| Formula | Symmetry | Case | Functional | V/N [Å³ per atom] | measured |
|---|---|---|---|---|---|
| rock-salt CdS | - | - | r2SCAN+rVV10 | 20.0 | CdS (F-43m): volume 24.81 Å³/atom (diffraction) |
| K3BaPt8 | R3m | - | r2SCAN | 19.9 | - |
| monoclinic GaTe | #12 | - | HSE06+D3 | 28.5 | volume 29.94 Å³/atom (diffraction) |
| Cd(SH)Cl | P63mc | - | r2SCAN+rVV10 | 20.1 | - |
| AsScTe | #62 | - | r2SCAN | 24.5 | - |
| TiNb2C2 | C2/c | - | r2SCAN | 12.9 | - |
| Bi2Ge2S5 | P-3m1 | - | vdW-DF-cx | 22.9 | - |
| Pt64B (platinum boride) | #225 | non-spin-polarized | r2SCAN | 15.2 | - |
| CdF6Si | #148 | - | r2SCAN | 12.3 | - |
| Zn15AuO12S4 | Cm | - | r2SCAN | 13.7 | - |
| AlBBaF2O3 | #190 | - | r2SCAN | 12.1 | AlBBaF2O3 (P63/m): volume 12.12 Å³/atom (diffraction) |
| NiAs-type BiRh | - | - | r2SCAN | 21.1 | volume 20.55 Å³/atom (diffraction) |
| Sr2CaTi3O9 | P4/mmm | - | r2SCAN | 11.8 | - |
| V3W3B8 | Pmm2 | - | r2SCAN | 9.1 | - |
| Zr3N (zirconium nitride) | #167 | - | r2SCAN-L | 18.2 | - |
| SeTe2 | #186 | - | rev-vdW-DF2 | 30.0 | - |
| TiTaC | Pnma | - | r2SCAN | 13.4 | - |
| Fe3B7O13I | R3c | - | r2SCAN | 9.6 | Fe3B7O13I (F-43c): volume 9.52 Å³/atom (diffraction) |
| wurtzite ZnTe | P63mc | - | r2SCAN | 28.6 | volume 27.59 Å³/atom (diffraction) |
| Sc4TiN5 (scandium titanium nitride) | #166 | - | r2SCAN+rVV10 | 10.8 | - |
| In2MoO6 (indium molybdenum oxide) | #136 | - | r2SCAN | 12.3 | - |
| B24O48Sc7Zr | #1 | - | r2SCAN | 11.3 | - |
| ScNi12B6 (scandium nickel boride) | #36 | - | r2SCAN | 9.8 | - |
| intermetallic BaCaSn2 | #59 | - | r2SCAN | 35.0 | - |
| Y3Co4B4N3 | I4/mmm | - | r2SCAN | 10.8 | - |
| ScGe | Pnma | - | r2SCAN | 19.0 | - |
| BaPt(PO4)2 | C2/m | - | r2SCAN+rVV10 | 13.2 | - |
| Sc2HfN3 (scandium hafnium nitride) | #139 | - | r2SCAN | 11.4 | - |
| K2P3 (potassium phosphide) | #70 | - | r2SCAN | 28.8 | - |
| intermetallic TbAuAl2 | #63 | - | r2SCAN | 19.3 | - |
| intermetallic LaCoAl4 | #51 | - | r2SCAN | 18.0 | volume 18.40 Å³/atom (diffraction) |
| NiAl35As36 (nickel aluminum arsenide) | #164 | - | r2SCAN | 18.0 | - |